Formula  Symmetry  System  Theory  Remark  Result  measured
ZrSnTe4  -  sheet  DFT-PBE  -  density of states within about 0.2 eV of the Fermi level 0.317 states/eV per atom  -
CuAu-type CuInSe2  -  uniaxial [001] strain of +2%  DFT-PBE  -  lowest optical phonon at the zone centre (negative if imaginary) 53.20 cm⁻¹  -
LaFe2Si2  I4/mmm, tetragonal  -  PET-OMat-S (machine-learned potential)  -  formation energy -0.6 eV per atom  -
InAl2Sb3  P3m1, trigonal  -  PBE+D3  -  hole mass (harmonic mean over directions) 0.113 m_e  -
ZnNi2O4  Cmcm, orthorhombic  -  DFT-PBEsol  not the ground state; doubtful  density of states within about 0.4 eV of the Fermi level 0.578 states/eV per atom; energy relative to the I41/a structure 101.5 meV/atom  -
Lu4IrCuZn2  R-3m, rhombohedral  -  r2SCAN+SOC  doubtful: it includes the strain energy of another functional's geometry  formation energy -0.6 eV per atom  -
TiTaSi  Pnma, orthorhombic  -  DFT-PBEsol  -  volume 16 Å³ per atom  -
ordered PbS0.5Se0.5  C2/c, monoclinic  -  DFT (LDA)  -  density 8.279 g/cm³; mean distance to the nearest neighbour 2.955 Å; lattice constant a 14.57 Å; lattice constant b 8.411 Å; lattice constant c 7.292 Å; β of the conventional cell 109.4 °  -
In2O3  C2/m  +1% biaxial strain in the (100) plane  r2SCAN+D4  -  electron effective mass 0.18 electron masses  unstrained In2O3 (Ia-3): electron mass 0.3 m_e (density-of-states)
PtCu2Al3  P4/mmm  -  DFT (LDA)  -  density of states within about 0.2 eV of the Fermi level 0.266 states/eV per atom  -
sulvanite-type Cu3TaS4  P-43m, cubic  -  r2SCAN+rVV10  -  shear modulus (Hill average) 28.16 GPa; Young's modulus (Hill average) 70.10 GPa; elastic constant C11 104.0 GPa; elastic constant C12 16.59 GPa; elastic constant C44 20.83 GPa  -
W2S3Se  P3m1  -  MACE-MPA-0+D3(BJ) (machine-learned potential)  -  volume 18 Å³ per atom  -
L12 PtNi3  Pm-3m  at 2 GPa  DFT-PBE  -  lowest optical phonon at the zone centre (negative if imaginary) 153.1 cm⁻¹  -
HfTiVN3  P3m1  +1.6% biaxial strain in the (11-20) plane  DFT-PBE  doubtful  calculated band gap 0.0 eV  -
SnSi2  Cm  -  DFT-r2SCAN  -  volume 25 Å³ per atom  -
rutile GeO2  P4_2/mnm, tetragonal  -  DFT-HSE06  -  calculated band gap 3.9 eV  band gap 4.68 eV (rutile, 10 K, optical absorption)
TiMo2Co2Si3  Cmcm, orthorhombic  pressurized to 6 GPa  DFT (LDA)  -  density of states within about 0.4 eV of the Fermi level 0.506 states/eV per atom  -
hexagonal WSi2  P6422  -  DFT-PBE  -  lattice constant a 4.619 Å; lattice constant c 6.651 Å; density 9.731 g/cm³; mean distance to the nearest neighbour 2.581 Å  a = 4.614, c = 6.414 Å (hexagonal), density 10.12 g/cm³ (CrSi2 type (C40), X-ray density)
ordered In0.2Ga0.8P0.4Sb0.6  R3m, rhombohedral  +1.5% biaxial strain parallel to (0001)  PET-OMat-S (machine-learned potential)  -  volume 28 Å³ per atom  -
ordered In0.75Ga0.25P  P-43m, cubic  -  PBE+D3(BJ)  -  formation energy -0.2 eV per atom  -
Cr2SbTe  P-6m2, hexagonal  +2.4% biaxial strain parallel to (0001)  SevenNet-0 (machine-learned potential)  -  energy relative to the unstrained cell 5.540 meV/atom; mean in-plane stress, positive in tension 1.754 GPa  -
Ba3CoVO7  Aea2, orthorhombic  -  PBE+U  -  largest spin moment on one atom 2.880 μB  -
2H-CuAlO2  P63/mmc  -3% uniaxial strain along [0001]  CHGNet 0.3.0 (machine-learned potential)  without LO-TO splitting  highest zone-center phonon 751 cm⁻¹  unstrained CuAlO2 (delafossite 3R, R-3m): highest zone-centre phonon 773 cm⁻¹ (powder, 300 K, Raman spectroscopy)
rhombohedral BiAlO3  -  -  DFT (LDA)  -  formation energy -2.5 eV per atom  -
ErS  Fm-3m, cubic  uniaxially strained by +2.4% along [001], zero transverse strain  MACE-MPA-0 (machine-learned potential)  not the ground state  energy relative to the unstrained cell 7.631 meV/atom; uniaxial stress, positive in tension 4.759 GPa  -
Ni2Cu2N  P4/mmm  -  DFT-r2SCAN  -  volume 11 Å³ per atom  -
LaZrBr2  R3m, rhombohedral  -1% biaxial strain parallel to (0001)  DFT (LDA)  -  volume 27 Å³ per atom  -
Rb4HCl3  P4/mmm, tetragonal  -1.5% biaxial strain parallel to (100)  PET-MAD-S 1.6 (machine-learned potential)  -  volume 34 Å³ per atom  -
MnCu4Ni3O8  R-3m  -  DFT-r2SCAN  -  magnetic moment 0.4 μB per atom  -
AlB5P6  Amm2, orthorhombic  -  DFT (LDA)  doubtful: it includes the strain energy of another functional's geometry  formation energy 0.2 eV per atom  -
ordered Sc0.5In0.5N  P3m1, trigonal  -  SevenNet-0 (machine-learned potential)  -  bulk modulus 135 GPa  -
MgPbGe2N4  Cm  -  DFT-PBE  -  volume 14 Å³ per atom  -